Computed values

| formula | symmetry | system | functional | remark | result | observed |
|---|---|---|---|---|---|---|
| Ta6C5 | C2/m, #12 | - | r2SCAN+SOC | - | volume per atom 11.9 Å³ per atom | - |
| VMg3O4 | Cmmm, #65 | - | HSE06 hybrid DFT | not the ground state | largest atomic spin magnetic moment 2.405 μB | - |
| CaIrP | P-6m2 | - | GGA-PBEsol | - | electronic DOS in a window of about ±0.2 eV centered on the Fermi energy 0.654 states/eV per atom; average electron speed at the Fermi level 5.145 10⁵ m/s; intraband plasma frequency ωp (isotropic average) 5.891 eV; ωp (basal plane) 7.002 eV; intraband plasma frequency ωp (E ∥ c) 2.458 eV; ρ0λ averaged over transport directions 10.28 10⁻¹⁶ Ω m² | - |
| BiLaBa2O6 | Fm-3m, #225 | - | revM06 | - | calculated Eg (direct) 6.235 eV | BiLaBa2O6 (monoclinic double perovskite, C2/m): optical gap 1.77 eV (powder, diffuse reflectance) |
| HgCd2MgO4 | Cmmm, #65 | - | SevenNet-l3i5 (machine-learned potential) | - | volume per atom 13.0 Å³ per atom | - |
| AlW5N6 | P3m1, #156 | - | PET-OMat-S (machine-learned potential) | - | B0 277 GPa | - |
| InAl4NAs4 | R3m | - | GGA-PBEsol | without LO-TO splitting | maximum zone-center phonon frequency (no LO-TO splitting) 681 1/cm | - |
| AlIn2ScN4 | P2/m, #10 | - | r2SCAN meta-GGA | without LO-TO splitting | maximum zone-center phonon frequency (no LO-TO splitting) 659 1/cm | - |
| Zn4RhSc | F-43m, #216 | -1.2% uniaxial strain along [001] | GGA-PBEsol | doubtful | mean electronic dielectric constant ε∞ 28.79; directionally averaged long-wavelength refractive index 5.365 | - |
| ordered Cd0.75Zn0.25Te | R3m, #160 | - | Stillinger-Weber (force field) | - | B0 46 GPa | - |
| GaCuCl4 | I-4, #82 | -2% biaxial strain in the (001) plane | LMBJ | - | calculated Eg 2.66 eV | - |
| InZr4B2Se | P-6m2, #187 | on the lattice of Zr4InC2Se | r2SCAN meta-GGA | - | phonon resistivity ρph perpendicular to c at room temperature 29.61 micro-ohm cm; phonon-induced electrical resistivity in the c direction at room temperature 211.9 micro-ohm cm; λep 0.607; electronic mean free path ℓ at room temperature 4.636 nm | - |
| quicklime | - | -3% biaxial strain in the (111) plane | r2SCAN meta-GGA | - | elastic strain energy 21.26 meV atom⁻¹; average in-plane stress (σxx + σyy)/2 (tensile > 0) -8.225 GPa | - |
| MgO | P42/mnm | -1% uniaxial strain along [110] | SCAN+rVV10 | - | elastic strain energy 0.872 meV atom⁻¹; uniaxial normal stress (compression negative) -1.388 GPa | - |
| InCuPdHf | F-43m, #216 | - | DFT-LDA | - | enthalpy of formation -0.50 eV/atom | - |
| NiAs-type barium monoxide | - | -3% biaxial strain in the (11-20) plane | MACE-MPA-0 (machine-learned potential) | - | elastic strain energy 14.63 meV atom⁻¹; average in-plane stress (σxx + σyy)/2 (tensile > 0) -3.615 GPa | - |
| BiAuKRb | P2_1/m, #11 | - | PET-OMAD-S (machine-learned potential) | - | Voigt–Reuss–Hill shear modulus 6.89 GPa; Hill-averaged Young's modulus 17.92 GPa; Poisson's ratio (Hill) 0.301; longitudinal sound velocity vl (polycrystalline) 1.991 km/s; speed of sound (shear waves, polycrystal) 1.062 km/s; ΘD (elastic) 106.9 K | - |
| AlZnAgSc | F-43m, #216 | +2% biaxial strain in the (001) plane | DFT-LDA | - | average electron speed at the Fermi level 7.593 10⁵ m/s; elastic strain energy 3.205 meV atom⁻¹; average in-plane stress (σxx + σyy)/2 (tensile > 0) 1.924 GPa | - |
| W3Ta5 | Cmmm, #65 | - | PET-MAD-S 1.6 (machine-learned potential) | - | lowest optical-branch frequency at the BZ center (negative for an imaginary mode) 102.7 1/cm | - |
| La2Gd2ON3 | Pm, #6 | - | r2SCAN meta-GGA | - | Poisson's ratio (Hill) 0.252; longitudinal sound velocity vl (polycrystalline) 5.631 km/s; speed of sound (shear waves, polycrystal) 3.242 km/s; ΘD (elastic) 420.3 K | - |
| strontium peroxide | Pa-3, #205 | - | DFT-LDA | - | volume per atom 15.0 Å³ per atom | SrO2 (I4/mmm): volume 13.76 Å³/atom (diffraction) |
| SrGeP2 | I-42d, #122 | - | GGA-PBEsol | - | lowest optical-branch frequency at the BZ center (negative for an imaginary mode) 71.61 1/cm | - |
| lanthanum copper oxysulfide | Cmme, #67 | - | GGA-PBEsol | - | lowest optical-branch frequency at the BZ center (negative for an imaginary mode) -27.24 1/cm | - |
| CuIn5 | P4/mmm | - | GGA-PBEsol | - | volume per atom 22.5 Å³ per atom | - |